Calculated properties

At the MS2 level, TaNbMoNi in F$\bar{4}$3m, No. 216 shows a density of states N(E) averaged over approximately E$_{F}$ ± 0.2 eV of 1.131 states/eV per atom and a Fermi-surface average of v$_{F}$ of 3.147 10⁵ m/s. At the PET-OMat-S (machine-learned potential) level, Al$_{6}$PAs$_{3}$Sb$_{2}$ in P3m1, No. 156 shows a G$_{VRH}$ of 33.19 GPa, a Young's modulus E in the Hill approximation of 84.12 GPa, a single-crystal elastic constant C11 of 107.3 GPa, a single-crystal elastic constant C12 of 39.52 GPa, a single-crystal elastic constant C13 of 30.40 GPa and a single-crystal elastic constant C33 of 127.3 GPa. At the r2SCAN+rVV10 level, Ag$_{3}$NbS$_{4}$ in I$\bar{4}$3m, No. 217 shows a heat of formation of -0.5 eV atom⁻¹. According to HSE06, PbHg$_{2}$Zn$_{2}$Se$_{5}$ in I$\bar{4}$m2, No. 119 (remark: without LO-TO splitting) has a highest-frequency Γ mode without LO–TO splitting of 208 1/cm. At the optB86b-vdW level, GaSbO4 in F-43m shows a heat of formation of -1.3 eV atom⁻¹. As measured, unstrained SrC2 (I4/mmm) has a volume of 19.09 Å³/atom (diffraction). According to HSE06, tetragonal strontium carbide in I4/mmm, No. 139 (-3% biaxial strain parallel to (001)) has an average volume per atom of 18 A^3/atom. At the PBEsol level, TiNi$_{2}$ in Fd$\bar{3}$m, No. 227 shows an average volume per atom of 12 A^3/atom. According to DD-RSH-CAM, TlO$_{3}$Cl in R3m, No. 160 has a computed band gap of 7.1 eV. At the r2SCAN+SOC level, MgSc$_{2}$Ir in Fm$\bar{3}$m, No. 225 shows an average volume per atom of 19 A^3/atom. At the LDA level, Na$_{2}$PtS$_{2}$ in Immm, No. 71 shows a directional harmonic mean hole mass ⟨1/m$_{h}$*⟩⁻¹ of 1.031 m_e. According to DD-r2SCANH, lithium hafnium chloride in R$\bar{3}$, No. 148 (uniaxially strained by -3% along [11$\bar{2}$0]) has a computed minimum vertical band gap of 7.465 eV. At the PET-OMAD-S (machine-learned potential) level, BeZnPb$_{2}$As$_{4}$ in I$\bar{4}$2m, No. 121 (remark: metallic, and in good metals electrons carry most of the heat; the lattice part leaves out scattering by electrons, so may be too high) shows a frequency of the lowest Γ-point optical mode (negative values denote imaginary frequencies) of 47.46 1/cm, a mean κ$_{lat}$ (T = 300 K) of 7.092 W/mK, a κ$_{ph}$(300 K) perpendicular to the c axis of 8.038 W/mK, a lattice thermal conductivity in the c direction at room temperature of 5.201 W/mK and an average κ$_{L}$ at room temperature (isotopically pure) of 7.141 W/mK.